- cubic SrCl2, based on the r²SCAN-rVV10 crystal structure: HSE06 (remark: on the structure from r²SCAN+rVV10, of the electrons alone, at long wavelengths) refractive index 1.66, birefringence Δn 0.000; vs measured: refractive index 1.6
- rocksalt NaCl: r2SCANh calculated band gap 6.68 eV; vs measured: band gap 8.97 eV
- CrF2 in P21/c, monoclinic: SCAN calculated smallest direct gap 2.11 eV
- Na2SO4-V: r2SCANh (remark: of the electrons alone, at long wavelengths) refractive index 1.47, birefringence Δn 0.0145; vs measured: refractive index 1.48 (thenardite, at 589 nm, mean index), size of the birefringence 0.013 (thenardite)
- LiYbW2O8 in P2/c, monoclinic: r2SCANh calculated band gap 3.18 eV
- zincblende HgSe in F-43m, cubic: vdW-DF3-opt2 K_0 47 GPa; vs measured: bulk modulus 51.6 GPa (zinc blende, high-pressure elastic constant measurement)
- KH3Se2O6 in Pbcn, orthorhombic: PBEsol lattice constant a 15.985 Å, unit-cell parameter b 6.263 Å, c-axis length 6.331 Å
- NiCO3 in R-3c: rVV10 average volume per atom 9.2 Å3/atom; vs measured: volume 8.98 Å³/atom (diffraction)
- CuSCN in Pbca: BEEF-vdW calculated smallest direct gap 2.39 eV; vs measured: CuSCN (rhombohedral beta-CuSCN, R3m): smallest direct gap 3.84 eV (film, UV-vis absorption)
- CdP4 in P21/c, monoclinic: LAK average volume per atom 21.6 Å3/atom; vs measured: volume 20.67 Å³/atom (diffraction)
- MnNi in P4/mmm, tetragonal: BEEF-vdW (remark: in its own antiferromagnetic order) net magnetization 0.00 μB/atom
- delafossite CuInO2 in R-3m, rhombohedral: r2SCAN highest vibrational frequency at Γ including longitudinal-transverse optical splitting 715 1/cm
- perovskite RbMnF3: r2SCAN+U, with HSE06's ε∞ (remark: with the DFT code's ε∞) static dielectric constant ε_0 7.7; vs measured: static permittivity 7.1 (single crystal, infrared reflectivity at room temperature)
- Zr2Co in I4/mcm, tetragonal: revTPSS lattice constant a 6.280 Å, c-axis length 5.439 Å; vs measured: a = 6.358, c = 5.5 Å (293 K, neutron powder diffraction)
- Ag2WO4 in Pnn2, orthorhombic: r2SCANh calculated smallest direct gap 3.06 eV; vs measured: optical gap 3.22 eV (at an unstated temperature, on a commercial sample)
- TlAsS2 in P21/c, monoclinic: PBEsol average volume per atom 24.9 Å3/atom; vs measured: volume 25.76 Å³/atom (diffraction)
- YCd4O(BO3)3 in Cm, monoclinic: rev-vdW-DF2 lattice constant a 7.948 Å, unit-cell parameter b 15.782 Å, c-axis length 3.497 Å, interaxial angle β 99.76 degrees
- L12-ordered CoPt3: HSE06+D3 lattice constant a 3.831 Å; vs measured: a = 3.831 Å (ordered Cu3Au type)
- CeNi2Al3 in P6/mmm, hexagonal: LDA spin contribution to the Ce magnetic moment 0.00 μB
- trigonal Te in P3121: r2SCAN+rVV10 lattice constant a 4.466 Å, c-axis length 5.949 Å; vs measured: a = 4.457, c = 5.927 Å (hexagonal)
- rutile NiF2: r2SCANh spin contribution to the Ni magnetic moment 1.74 μB; vs measured: ordered moment 2 μB (rutile, for Ni)
- defect chalcopyrite HgIn2Te4: optB86b-vdW calculated band gap 0.43 eV; vs measured: band gap 0.86 eV (defect chalcopyrite (uncertain), 298 K)
- monoclinic KLuW2O8: r2SCAN+D4 average volume per atom 12.7 Å3/atom; vs measured: volume 12.78 Å³/atom (293 K, diffraction)
- orthorhombic LaScO3 in Pnma, orthorhombic, r²SCAN-relaxed geometry: HSE06 with spin-orbit coupling calculated smallest direct gap 5.82 eV; vs measured: band gap 6.0 eV (onset of optical conductivity)